DFT results

DFT (PBE) run on Al₇PAs₆ [#160], +2.4% axial strain along [0001] at fixed cross-section finished: energy difference ΔE with respect to the unstrained lattice = 5.562 meV atom⁻¹, σ (uniaxial, tension positive) = 3.180 GPa
PBE0+D3(BJ)-ATM run on ordered Ba₀.₂₅Sr₀.₂₅Ca₀.₅TiO₃ [#139], +3% (001) biaxial strain, out-of-plane dimension fixed finished: computed band gap = 3.85 eV
PET-OMAD-S+D3(BJ) (machine-learned potential) run on realgar (arsenic(II) sulfide), +5.4% shear, axes [010] and [001] finished: energy difference ΔE with respect to the unstrained lattice = 4.831 meV atom⁻¹, τ_shear = 1.350 GPa
DFT (PBEsol) run on TaRuP2 [Pmm2], on the lattice of TaNbP2 finished: DOS near EF (about ±0.2 eV) = 0.623 states/eV per atom
GFN1-xTB (tight binding) run on AlB3N4 [Imm2], at 8 GPa finished: computed band gap = 0.19 eV
DFT (PBE) run on WC-type niobium(III) nitride, (0001) in-plane biaxial strain of -1% finished: DOS near EF (about ±0.2 eV) = 0.107 states/eV per atom, energy difference ΔE with respect to the unstrained lattice = 5.404 meV atom⁻¹, direction-averaged in-plane stress σip (positive for tension) = -7.620 GPa
DFT (PBEsol) run on ordered Ba₀.₅Sr₀.₅Au₅ [#191], under uniaxial strain of -0.8% in the [0001] direction (remark: doubtful: the k-mesh, or the interpolation on it, may be too coarse) finished: energy difference ΔE with respect to the unstrained lattice = 0.875 meV atom⁻¹, σ (uniaxial, tension positive) = -1.048 GPa
DFT (PBEsol) run on tetrataenite (NiFe), under uniaxial strain of +1.5% in the [100] direction finished: average volume per atom = 10.8 Å³/atom; vs measured: unstrained NiFe (P4/mmm): volume = 11.49 Å³/atom (diffraction)
DFT (PBEsol) run on Mn₃AgN [#115], (001) in-plane biaxial strain of +2% finished: magnetic moment per atom = 0.00 μB per atom
MACE-MPA-0 (machine-learned potential) run on SrCaZrMnO₆ [#47] finished: average volume per atom = 12.9 Å³/atom
r2SCAN meta-GGA run on YFe₃ [#166], under uniaxial strain of -0.75% in the [0001] direction finished: average volume per atom = 15.7 Å³/atom
DFT (PBE) run on FeB-type TiSi [Pnma], +1.2% biaxial strain in the (001) plane (remark: doubtful) finished: DOS near EF (about ±0.2 eV) = 0.309 states/eV per atom